Computed values

monoclinic Pb₄H₈N₂S₂ in No. 15, in the Sn₄H₈N₂S₂ lattice by r²SCAN+rVV10 -> mean distance to the nearest neighbour 1.545 Å, mean distance from the Pb site to its 2 nearest neighbours 2.138 Å
SrAuAs in P-6m2, +0.8% biaxial strain in the (0001) plane by DFT-r2SCAN -> calculated band gap 0.0 eV
monoclinic Si in No. 12, (010) biaxial strain, ε = +1.2% by DFT (LDA) -> hole mass (harmonic mean over directions) 0.245 m_e, energy relative to the unstrained cell 3.589 meV/atom, mean in-plane stress, positive in tension 2.329 GPa [measured: unstrained Si (phase not stated): hole mass 0.16 m_e (smallest effective mass)]
rhombohedral intermetallic Y₄CuZnGa₂ in No. 166 by PET-OMat-S (machine-learned potential) -> shear modulus (Hill average) 34.41 GPa, Young's modulus (Hill average) 87.50 GPa, elastic constant C11 116.2 GPa, elastic constant C12 41.51 GPa, elastic constant C13 33.42 GPa, elastic constant C33 125.0 GPa
monoclinic Zn₄Cd₂S₂TeSe₃ in No. 8, uniaxial strain ∥ [001]: -2% by DFT-PBEsol -> calculated band gap 0.8 eV
cubic manganese silicide (Mn₃Si) in No. 223, 2 GPa by DFT-r2SCAN -> density of states within about 0.2 eV of the Fermi level 0.910 states/eV per atom, spin polarisation near the Fermi level 60.42 %, largest spin moment on one atom 1.756 μB [measured: Mn3Si (DO3, Fm-3m) at ambient pressure: ordered moment 1.72 μB (for Mn, B site)]
rhombohedral CoLiC₂O₆ in No. 148 by DFT-HSE06 -> volume 9 Å³/atom
monoclinic ordered K₁.₅Na₀.₅AuAs in No. 6, 4 GPa by DFT-HSE06 -> volume 25 Å³/atom
β-brass (ZnCu), (111) biaxial strain, ε = +0.75% by WC -> volume 13 Å³/atom [measured: unstrained ZnCu (Pm-3m): volume 12.77 Å³/atom (diffraction)]
hexagonal titanium telluride (Ti₂Te) in No. 194 by PET-MAD-S 1.6 (machine-learned potential) -> shear modulus (Hill average) 60.83 GPa, Young's modulus (Hill average) 151.6 GPa, elastic constant C11 154.7 GPa, elastic constant C12 56.91 GPa, elastic constant C13 67.74 GPa, elastic constant C33 214.9 GPa
orthorhombic MoZr₂Ge₂Si₄ in No. 21 by mBEEF -> density of states within about 0.2 eV of the Fermi level 0.265 states/eV per atom
hexagonal gold rhodium sulfide (AuRhS₂) in No. 194 by N12 -> elastic Debye temperature 262.9 K
Sr4TaNbN2O6 in Amm2 by DFT-HSE06 -> calculated band gap 1.9 eV
CoAu3In4 in P-3m1 by DFT (LDA) -> density of states within about 0.2 eV of the Fermi level 0.513 states/eV per atom
monoclinic niobium manganese selenide (Nb₂MnSe₄) in No. 12, opposite spins on successive (110) layers by HLE17 -> magnetic moment 0.0 μB/atom
Mn2NiMg3 in P4/mmm by MACE-MPA-0 (machine-learned potential) -> bulk modulus 58 GPa
monoclinic C₆H₆INO in No. 4, 1.5 GPa by GAM -> hole mass (harmonic mean over directions) 1.462 m_e
trigonal Tl₃ClBr₂ in No. 164 by DFT-r2SCAN (remark: doubtful) -> electron effective mass 0.33 m_e
orthorhombic intermetallic Rh₅Al₃ in No. 65, (001) biaxial strain, ε = +1% by DFT-r2SCAN -> density of states within about 0.2 eV of the Fermi level 0.538 states/eV per atom, energy relative to the unstrained cell 2.840 meV/atom, mean in-plane stress, positive in tension 3.403 GPa
tetragonal intermetallic Mg₂Pt₂ZnIn in No. 115, 2 GPa by DFT-PBEsol -> volume 19 Å³/atom
rhombohedral scandium titanium lanthanum oxide (Sc₂TiLaO₆) in No. 146 by DFT-PBEsol -> volume 12 Å³/atom
hexagonal intermetallic PuFe₂ in No. 194 by DFT-PBEsol (remark: doubtful: the cells may be in different spin or electronic states, so their differences needn't come from the stated change) -> density 15.47 g/cm³, mean distance to the nearest neighbour 2.332 Å, lattice constant a 4.964 Å, lattice constant c 7.157 Å, mean distance from the Fe site to its 6 nearest neighbours 2.394 Å [measured: PuFe2 (Cu2Mg type, Fd-3m): density 12.53 g/cm³ (Pu-rich, X-ray)]
cubic Lu₄NO₃ in No. 221 by DFT (LDA) -> volume 12 Å³/atom
monoclinic intermetallic Ir₂Ga₅ in No. 15, uniaxial strain ∥ [010]: -2% by DFT-PBEsol -> volume 16 Å³/atom